{"formula": "tetragonal ZrO2 (100)", "case": "9.0 Å thick", "xc": "DFT-PBEsol", "electron affinity [eV]": 2.13, "expt.": "ZrO2 (phase not stated): electron affinity = 2.4 eV"}
{"formula": "MgIn2Se4", "sg": "R-3m", "case": "ultrathin sheet, 2L", "xc": "PBE+D3(BJ)", "electron affinity [eV]": 4.86}
{"formula": "delafossite CuInO2 (11-20)", "case": "8.4 Å thick", "xc": "DFT-r2SCAN", "electron affinity [eV]": 4.02}
{"formula": "antifluorite Li2S (110)", "sg": "Fm-3m", "case": "4.0 Å thick", "xc": "DFT-PBE", "electron affinity [eV]": 1.80}
{"formula": "Sr3P4 (010)", "sg": "Fdd2", "case": "4.3 Å thick", "xc": "DFT-PBEsol", "electron affinity [eV]": 1.91}
{"formula": "orthorhombic-II HfO2 (001)", "case": "13.0 Å thick", "xc": "DFT-PBE", "electron affinity [eV]": 4.14, "expt.": "HfO2 (phase not stated): electron affinity = 2.5 eV"}
{"formula": "wurtzite BN (10-10)", "case": "6.6 Å thick", "xc": "WC", "electron affinity [eV]": 1.26, "expt.": "BN (cubic, F-43m): electron affinity = -0.3 eV"}
{"formula": "Sr2ZrSnO6 (100)", "sg": "P4/mbm", "case": "8.7 Å thick", "xc": "rev-vdW-DF2", "electron affinity [eV]": 4.15}
{"formula": "β-Ga2O3", "sg": "C2/m", "case": "(100) surface, 6.1 Å film", "xc": "DFT-PBE", "electron affinity [eV]": 4.97, "expt.": "electron affinity = 4 eV (single crystal, (100) face, photoemission spectroscopy)"}
{"formula": "2H-PbI2", "case": "ultrathin sheet, 2L", "xc": "rVV10", "electron affinity [eV]": 4.05}
{"formula": "ordered In0.5Ga0.5N (010)", "sg": "Cm", "case": "6.7 Å thick", "xc": "r2SCAN+D3(BJ)", "electron affinity [eV]": 4.48}
{"formula": "ZrSe3", "sg": "P2_1/m", "case": "ultrathin sheet, layer count 1", "xc": "DFT-PBE", "electron affinity [eV]": 4.95}
{"formula": "ordered Sn0.5Ge0.5Te (010)", "sg": "Cm", "case": "6.4 Å thick", "xc": "HSE06@PBE", "electron affinity [eV]": 4.05}
{"formula": "K2AgTaS4", "sg": "Fddd", "case": "(010) surface, 10.1 Å film", "xc": "DFT-PBE", "electron affinity [eV]": 3.36}
{"formula": "GaAlNAs (11-20)", "sg": "P3m1", "case": "10.8 Å thick", "xc": "DFT-r2SCAN", "electron affinity [eV]": 4.63}
{"formula": "low cristobalite (SiO2)", "case": "(001)-oriented surface, 5.3 Å thick", "xc": "HSE06@PBE", "electron affinity [eV]": 3.82, "expt.": "SiO2 (amorphous): electron affinity = 0.9 eV (298 K)"}
{"formula": "CdCl2", "sg": "R-3m", "case": "ultrathin sheet, layer count 1", "xc": "r2SCAN+D3(BJ)", "electron affinity [eV]": 3.79}
{"formula": "In3PAs2 (100)", "sg": "Imm2", "case": "6.4 Å thick", "xc": "DFT-PBE", "electron affinity [eV]": 4.44}
{"formula": "Al3Sb2P (100)", "sg": "I-4m2", "case": "10.6 Å thick", "xc": "DFT-PBE", "electron affinity [eV]": 4.40}
{"formula": "HgMg2SeTe2", "sg": "Imm2", "case": "(100) surface, 9.0 Å film", "xc": "DFT-PBE", "electron affinity [eV]": 3.90}
{"formula": "ordered Ge0.75Si0.25 (11-20)", "sg": "P3m1", "case": "slab thickness 7.9 Å, H-passivated", "xc": "DFT-PBEsol", "electron affinity [eV]": 3.32}
{"formula": "4H-SiC (10-10)", "case": "slab thickness 10.7 Å, H-passivated", "xc": "PBE+D4", "electron affinity [eV]": 2.43}
{"formula": "ScNbO4", "sg": "I41/a", "case": "(001) surface, 10.6 Å film", "xc": "DFT-r2SCAN", "electron affinity [eV]": 4.28}
{"formula": "zinc-blende Si0.5Sn0.5 (110)", "case": "slab thickness 6.4 Å, H-passivated", "xc": "DFT-PBE", "electron affinity [eV]": 3.23}